Simulation summary

Formula & Symmetry & System & Method & Remark & Result & expt. \\
\hline
Ti$_3$Cu & Pm$\bar{3}$m, No. 221 & - & MACE-MPA-0 (machine-learned potential) & - & atomic volume 15.6 A^3/atom & Ti3Cu (P4/mmm): volume 15.53 Å³/atom (diffraction) \\
HfTi$_3$Si$_2$C$_6$ & P3m1, No. 156 & under uniaxial strain of +0.8% in the [11$\bar{2}$0] direction & PBEsol+DMFT & - & maximum dynamically screened moment of a d shell in the paramagnetic state 0.028 μ_B; instantaneous d-shell moment (maximum over sites) 1.468 μ_B & - \\
Mg$_4$Ag$_2$Au$_4$InGa & P2/m, No. 10 & - & r2SCAN meta-GGA & - & density 9.962 g cm⁻³; average nearest-neighbor distance ⟨d$_{NN}$⟩ 2.766 Å; length of lattice vector a 5.672 Å; length of lattice vector b 4.566 Å; lattice parameter c 8.274 Å; angle β between the conventional lattice vectors a and c 90.54 ° & - \\
Li2InGaSe2Te2 & C2 & - & HSE06 hybrid DFT & - & length of lattice vector a 8.736 Å; length of lattice vector b 11.75 Å; lattice parameter c 6.077 Å; density 4.535 g cm⁻³; average nearest-neighbor distance ⟨d$_{NN}$⟩ 2.542 Å & - \\
AgIn$_2$Bi & R3m, No. 160 & - & DFT (PBEsol) & - & calculated band gap 0.00 eV & - \\
TaRuFeTl & F$\bar{4}$3m, No. 216 & - & DFT (PBEsol) & - & formation energy per atom 0.13 eV per atom & - \\
TiZrCN & R3m, No. 160 & under uniaxial strain of -0.8% in the [1$\bar{1}$00] direction & HSE06 hybrid DFT & - & average DOS within approximately ±0.2 eV of the Fermi level 0.240 states/eV per atom; mean Fermi velocity ⟨v$_F$⟩ 8.150 10⁵ m/s & - \\
Mg$_6$Te$_5$Se & C2/m, No. 12 & under uniaxial strain of -2.4% in the [010] direction & r2SCAN meta-GGA & - & calculated band gap 0.90 eV & - \\
RbKCdO2 & I4mm & +1.5% biaxial strain in the (001) plane & DFT-LDA & - & m$_e$* 0.61 m_e & - \\
CoAgInBi & Pmn21 & -2.25% uniaxial strain along [100], other dimensions held & DFT (PBEsol) & - & calculated band gap 0.00 eV & - \\
CoNi$_5$ & C2/m, No. 12 & - & DFT (PBEsol) & - & net magnetic moment μ 0.79 μ_B/atom & - \\
NiPdHg$_2$ & P4/mmm, No. 123 & - & AM05 & - & atomic volume 15.9 A^3/atom & - \\
Hf4CB & I41md & on the lattice of Hf4CN & DFT (PBEsol) & - & average DOS within approximately ±0.4 eV of the Fermi level 0.737 states/eV per atom & - \\
ZnP$_2$ & Pna2$_1$, No. 33 & - & HSE06 hybrid DFT & - & calculated minimum direct band gap 2.594 eV & ZnP2 (P41212): smallest direct gap 2.46 eV (optical spectra) \\
Ti$_6$Sn$_2$As & P$\bar{6}$2m, No. 189 & - & PET-MAD-S 1.6 (machine-learned potential) & - & formation energy per atom -0.57 eV per atom & - \\
TiNbPt3Al3 & Pmm2 & - & r2SCAN meta-GGA & - & calculated band gap 0.00 eV & - \\
NiAs-type TiTe & - & - & PET-OMat-S (machine-learned potential) & - & formation energy per atom -0.60 eV per atom & - \\
In$_3$AsS$_3$ & P2$_1$/m, No. 11 & - & r2SCAN meta-GGA & - & formation energy per atom -0.53 eV per atom & - \\
Cs$_2$NaCoC$_6$N$_6$ & Fm$\bar{3}$m, No. 225 & - & PBEsol+DMFT & - & maximum dynamically screened moment of a d shell in the paramagnetic state 0.000 μ_B; instantaneous d-shell moment (maximum over sites) 1.255 μ_B & - \\
Cs$_2$NaSbClF$_5$ & I4mm, No. 107 & - & DFT (PBEsol) & doubtful & m$_h$* (harmonic average over directions) 3.847 m_e & - \\
PdPb$_3$P$_4$ & I$\bar{4}$2m, No. 121 & - & SG4 & - & average DOS within approximately ±0.2 eV of the Fermi level 0.246 states/eV per atom & - \\
CrWN2 & Cm & -2.25% biaxial strain in the (001) plane & HSE06 hybrid DFT & - & net magnetic moment μ 0.00 μ_B/atom & - \\
Sr$_2$Au$_2$PAs & P$\bar{6}$m2, No. 187 & under uniaxial strain of +1.2% in the [11$\bar{2}$0] direction & MACE-MPA-0 (machine-learned potential) & - & E$_{strain}$ 1.028 meV per atom; uniaxial stress σ (positive in tension) 1.128 GPa & - \\
SrCaZn$_2$Cl$_8$ & I$\bar{4}$, No. 82 & - & DFT-LDA & doubtful: it includes the strain energy of another functional's geometry & formation energy per atom -1.99 eV per atom & - \\
Ca$_3$MgGa$_{16}$ & Pm, No. 6 & - & DFT (PBEsol) & - & density 5.314 g cm⁻³; average nearest-neighbor distance ⟨d$_{NN}$⟩ 2.645 Å; length of lattice vector a 6.094 Å; length of lattice vector b 5.880 Å; lattice parameter c 10.99 Å; angle β between the conventional lattice vectors a and c 90.04 ° & - \\
CoNi$_4$ & Immm, No. 71 & using the RuNi$_4$ cell parameters & r2SCAN meta-GGA & - & average nearest-neighbor distance ⟨d$_{NN}$⟩ 2.483 Å; mean Co-site bond distance (CN = 12) 2.503 Å & - \\
BiN$_2$F$_5$ & Immm, No. 71 & - & DFT-LDA & doubtful: it includes the strain energy of another functional's geometry & formation energy per atom -1.48 eV per atom & - \\
K2Cu2CrTe4 & C2/m & - & PBEsol+DMFT & - & maximum dynamically screened moment of a d shell in the paramagnetic state 3.499 μ_B; instantaneous d-shell moment (maximum over sites) 3.693 μ_B & - \\
HgZn6Se7 & R3m & - & PET-MAD-S 1.6 (machine-learned potential) & - & softest optical mode frequency at q = 0 (negative if unstable) 19.89 1/cm & - \\
Au$_3$In & I4/mmm, No. 139 & - & RPA@r2SCAN & - & formation energy per atom -0.14 eV per atom & - \\
Y$_2$MnNi$_4$As$_3$ & P$\bar{4}$m2, No. 115 & - & DFT (PBEsol) & - & shear sound speed (polycrystalline) 2.734 km s⁻¹; Debye temperature from elastic constants 368.1 K & - \\
KCNTe & Pbcm, No. 57 & - & DFT (PBEsol) & - & orientationally averaged electronic relative permittivity ε$_r$,∞ 3.817; long-wavelength refractive index n$_∞$ averaged over polarisation directions 1.954 & - \\